DFT results

| Compound | Space group | Case | Functional | Remark | Result | experiment |
|---|---|---|---|---|---|---|
| HfTi2VO8 | P2, monoclinic | uniaxially strained by -1% along [010] | DFT (LDA) | - | net magnetization 0.08 μB/atom | - |
| HgCdSeTe | R3m, rhombohedral | - | DFT (LDA) | - | density of states within about 0.2 eV of the Fermi energy 0.521 states/eV per atom; average vF 5.429 10⁵ m/s | - |
| rutile FeF2 | P42/mnm, tetragonal | -1% (001) biaxial strain | DFT-PBE | doubtful: it relaxed to a cell whose proportions differ from the given one's by over 8% | net magnetization 0.00 μB/atom | FeF2 (amorphous): saturation moment per atom 1.3 μB (film, approximate; saturated at high field, below 21 K, magnetization) |
| CrRuCl3Br3 | R3, rhombohedral | - | DFT (LDA) | - | theoretical band gap Eg 0.00 eV | - |
| FeCrSiGe | P21, monoclinic | +1% (100) biaxial strain | DFT (LDA) | - | theoretical band gap Eg 0.00 eV | - |
| Mg2CdZnTe4 | Pm, monoclinic | - | DFT-r2SCAN | - | volume per atom 32.8 Å^3/atom | - |
| NiAg | R-3m, rhombohedral | - | EAM (force field) | - | elastic stiffness constant C44 33.41 GPa; Poisson's ratio (Voigt–Reuss–Hill average) 0.367; isotropic aggregate VP 4.309 km s⁻¹; isotropic aggregate VS 1.974 km s⁻¹; θD from elastic constants 271.2 K | - |
| Ni3PSn2Cl | R3m, rhombohedral | uniaxially strained by +2% along [11-20] | DFT-PBE | - | length of lattice vector a 5.507 Å; c-axis length 13.51 Å; volumetric mass density 6.653 g cm⁻³; mean nearest-neighbor separation 2.331 Å; minimum first-shell coordination distance d_min of Sn 2.646 Å; longest center-to-vertex distance in the Sn coordination polyhedron 3.311 Å | - |
| LaScO3 | R-3c, rhombohedral | - | PET-OMat-S (machine-learned potential) | - | volume per atom 13.6 Å^3/atom | LaScO3 (Pnma): volume 13.31 Å³/atom (diffraction) |
| Ba2CrVS6 | P-3m1, trigonal | in the Ba2TiVS6 lattice | DFT-PBEsol | - | mean nearest-neighbor separation 2.541 Å; average nearest-neighbor distance at the 6-coordinate Cr site 2.343 Å | - |
| Y2Si2O7 | P21/m, monoclinic | - | DFT-HSE06 | - | theoretical band gap Eg 7.07 eV | - |
| ZnCdS2O8 | Amm2, orthorhombic | - | PBEsol+D3(BJ) | - | formation energy per atom -1.40 eV atom⁻¹ | - |
| Fe7Pt8Co | Cmmm, orthorhombic | - | DFT-PBEsol | - | net magnetization 1.54 μB/atom | - |
| PbSn4S5 | I4/mmm | - | PET-OMAD-S (machine-learned potential) | - | Hill-averaged shear modulus GH 25.05 GPa; Young's modulus E in the Hill approximation 65.94 GPa; elastic stiffness constant C11 93.47 GPa; elastic stiffness constant C12 69.91 GPa; elastic stiffness constant C13 15.90 GPa; elastic stiffness constant C33 147.4 GPa | - |
| In3Al3PSb5 | Pm, monoclinic | - | PET-OMAD-S (machine-learned potential) | - | lowest optical phonon frequency at Γ (imaginary shown as negative) 28.05 1/cm | - |
| LiBiF6 | R-3 | - | DFT-PBEsol | doubtful | hole conductivity effective mass (directional harmonic mean) 6.781 m_e | - |
| WMoSe3Te | P3m1, trigonal | uniaxially strained by -0.75% along [1-100] | PBE+D3(BJ) | - | ⟨ε⊥⟩ 0.132 % | - |
| L10 AuCu | P4/mmm | +2% biaxial strain in the (001) plane | EAM (force field) | - | lowest optical phonon frequency at Γ (imaginary shown as negative) 150.4 1/cm | - |
| BSi2N | Pmm2, orthorhombic | - | DFT-PBE | - | theoretical band gap Eg 0.00 eV | - |
| ordered Sn0.5Ge0.5O2 | Cmmm, orthorhombic | +3% [001] uniaxial strain, lateral dimensions fixed | GW (G₀W₀@PBE) | - | theoretical band gap Eg 1.93 eV | - |
| MgS | F-43m | - | DFT-PBE | - | theoretical lowest direct bandgap 3.385 eV | - |
| beta1-V2H | - | - | DFT-PBE | - | density of states within about 0.2 eV of the Fermi energy 0.745 states/eV per atom; average vF 3.265 10⁵ m/s | - |
| YSc4GaN6 | P4mm, tetragonal | +2% [001] uniaxial strain, lateral dimensions fixed | DFT-PBEsol | - | E_strained − E_unstrained 3.483 meV atom⁻¹; uniaxial stress σ (positive in tension) 4.904 GPa | - |
| MnFe2Co2Ni7 | P-4m2, tetragonal | - | MS2 | - | net magnetization 1.41 μB/atom | - |
| WMoS2Se2 | P3m1, trigonal | biaxially strained by +2.4% in the (0001) plane, cell otherwise fixed | PBE+D3(BJ) | without LO-TO splitting | highest-frequency Γ mode without LO–TO splitting 427 1/cm | - |
| BaTiO3 | Amm2, orthorhombic | - | DFT-PBE | - | formation energy per atom -3.07 eV atom⁻¹ | BaTiO3 (P4mm): formation enthalpy -1660 kJ/mol (298 K, Barin's thermochemical tables) |
| ZrTiPd2Si4 | Pm, monoclinic | - | DFT-r2SCAN | - | formation energy per atom -0.53 eV atom⁻¹ | - |
| cubic CsCdCl3 | - | biaxially strained by +3% in the (001) plane, cell otherwise fixed | PBE0@PBE | - | theoretical band gap Eg 3.74 eV | unstrained CsCdCl3 (P63/mmc): optical gap 4.75 eV (optical absorption) |
| rammelsbergite (NiAs2) | - | uniaxially strained by +1.2% along [010] | DFT (LDA) | - | theoretical band gap Eg 0.00 eV | unstrained NiAs2 (β, rammelsbergite, marcasite type, Pnnm): band gap 0.05 eV (ceramic, thermal gap, approximate, from data at 400-500 K, resistivity vs temperature) |
| TiSi | Cmmm, orthorhombic | - | DFT-PBEsol | without LO-TO splitting | highest-frequency Γ mode without LO–TO splitting 365 1/cm | - |
| CuSnO2 | P4mm, tetragonal | -1% (001) biaxial strain | rev-vdW-DF2 | - | volume per atom 16.0 Å^3/atom | - |
| W2MoN3 | Amm2 | - | BLYP | - | formation energy per atom -0.33 eV atom⁻¹ | - |